Calculated properties

* Ta3Al5 in Fmm2: DFT-r2SCAN theoretical density 8.482 g/cc, avg. NN distance r_NN 2.780 Å, cell parameter a 6.022 Å, unit-cell edge length b 7.414 Å, cell length c 11.89 Å, mean Ta-site bond distance (CN = 12) 2.875 Å
* CaCrMnP2 in I-4m2, (100) biaxial strain, ε = -1.5%: DFT-PBEsol electronic density of states near the Fermi level (within about 0.2 eV) 0.568 states/eV per atom, electron spin polarization in an energy window around E_F 1.38 %, maximum atom-resolved spin moment 1.606 μB, ΔE vs. the undeformed cell 3.858 meV per atom, avg. in-plane stress (+ = tension) -2.931 GPa
* Ca2La4Pd5Pt in I4/mmm: r²SCAN+SOC (remark: doubtful: it includes the strain energy of another functional's geometry) mixing enthalpy with respect to P4/mmm CaLa2Pd3 and P4/mmm CaLa2Pt3 -8.358 meV per atom
* ordered Si0.75Ge0.25TeI in P1, (010) biaxial strain, ε = -1.5%: rVV10 ΔE vs. the undeformed cell 1.841 meV per atom, avg. in-plane stress (+ = tension) -0.575 GPa
* HfTaNbC2 in C2: DFT (LDA) (remark: doubtful: it includes the strain energy of another functional's geometry) mixing enthalpy with respect to Immm HfNb2C2 and Immm HfTa2C2 -0.789 meV per atom
* NbRh2Al in Fm-3m: vdW-DF3-opt1 (remark: without LO-TO splitting) highest-frequency Γ mode without LO–TO splitting 274 cm⁻¹
* B3 magnesium selenide, +3% biaxial (110) strain at constant perpendicular cell length: DD-r²SCANH calculated E_gap 4.07 eV; vs experiment: unstrained MgSe (zinc blende, F-43m): band gap 4.05 eV (300 K)
* Li2HgSiSSe3 in Cm: DFT-PBEsol lowest q = 0 optical phonon frequency ν_opt (minus sign if imaginary) 40.38 cm⁻¹, ε_∞ (isotropic average) 6.660, zero-frequency electronic refractive index (directional average) 2.581
* WZr4TiN6 in P4mm, on the lattice of HfZr4TiN6: DFT-PBEsol electronic density of states near the Fermi level (within about 0.4 eV) 0.437 states/eV per atom
* RbMgAgTe2 in I-4m2, uniaxial [001] strain of -1%: DFT-HSE06 calculated E_gap 2.35 eV
* ordered Mg0.25Cd0.75Se0.5S0.5 in Cmm2: r²SCAN+D3(BJ)-ATM low-frequency dielectric constant 8.5
* Ca3PbS4 in P4/mmm, at 8 gigapascals: DFT-PBEsol (remark: without LO-TO splitting) highest-frequency Γ mode without LO–TO splitting 302 cm⁻¹
* InGa2BSb4 in Pm, (001) biaxial strain, ε = +2%: WC (remark: doubtful: the average over energy may be far from the value at the Fermi level itself, and can even change the other way) electronic density of states near the Fermi level (within about 0.2 eV) 0.057 states/eV per atom
* ordered Ti0.5Zr0.5VN2 in P3m1: DFT-r2SCAN theoretical density 5.380 g/cc, avg. NN distance r_NN 1.992 Å, cell parameter a 3.530 Å, cell length c 8.496 Å, mean Zr-site bond distance (CN = 5) 2.113 Å
* ordered Cd0.125Hg0.125Zn0.75S in P3m1: DFT-r2SCAN lowest q = 0 optical phonon frequency ν_opt (minus sign if imaginary) 18.95 cm⁻¹, κ_lat ⊥ c at 300 K 4.586 W m-1 K-1
* ordered Ge0.5Si2Sn0.5C2 in P3m1: PET-OMat-S (machine-learned potential) formation enthalpy 0.23 eV/atom
* Sn2GeSi in P-4m2: DFT-PBEsol formation enthalpy 0.09 eV/atom
* ordered Sc4ZrMg0.5Zn0.5 in I4/mmm: DFT-r2SCAN theoretical density 3.766 g/cc, avg. NN distance r_NN 3.084 Å, cell parameter a 4.635 Å, cell length c 25.93 Å, mean Mg-site bond distance (CN = 12) 3.080 Å
* delta-TiCu: DFT-r2SCAN V/N 14.0 Å3/atom; vs experiment: volume 14.08 Å³/atom (diffraction)
* calcium pyroniobate in Cmc21, constrained to the Sr2Nb2O7 lattice: BLYP calculated minimum direct energy gap 3.115 eV
* Mo2NiGa in F-43m: r²SCAN-L calculated E_gap 0.00 eV
* ordered Cd0.8Zn0.2S0.8Se0.2 in R3m: PET-MAD-S 1.6 (machine-learned potential) (remark: without LO-TO splitting) highest-frequency Γ mode without LO–TO splitting 319 cm⁻¹
* AuGeTe4 in C2/m, (010) biaxial strain, ε = -2.4%: DFT-r2SCAN V/N 26.4 Å3/atom
* Ga2AlP2As in P3m1: GFN1-xTB (tight binding) incompressibility 62 GPa
* In2SeBr2Cl2 in Fmmm: MACE-MPA-0 (machine-learned potential) transverse elastic wave velocity in the polycrystal 1.273 km s⁻¹, θ_D^el 130.7 K
* LaYTl2S4 in P2/m, (001) biaxial strain, ε = +0.8%: DSH calculated E_gap 2.60 eV
* Ti5Pt3 in Cmmm: DFT-HSE06 electronic density of states near the Fermi level (within about 0.2 eV) 0.636 states/eV per atom, G_Hill 46.10 GPa, Young's modulus E in the Hill approximation 127.8 GPa, ν (Hill average) 0.387, polycrystalline longitudinal sound velocity 4.778 km s⁻¹, transverse elastic wave velocity in the polycrystal 2.054 km s⁻¹
* Te2Se in Pnnm: HSE06+D3(BJ) calculated minimum direct energy gap 0.789 eV
* ordered NaBeAs0.5P0.5 in C2/m: SCAN V/N 17.7 Å3/atom
* trigonal silver fulminate (AgNCO) in R-3: AM05 V/N 17.4 Å3/atom; vs experiment: volume 16.27 Å³/atom (diffraction)
* ordered Rb0.5Na0.5TlBr0.5Cl1.5 in Pm: LAK electron effective mass m* 0.78 m0
* double perovskite Ba2MgTeO6: PET-OMAD-S (machine-learned potential) incompressibility 120 GPa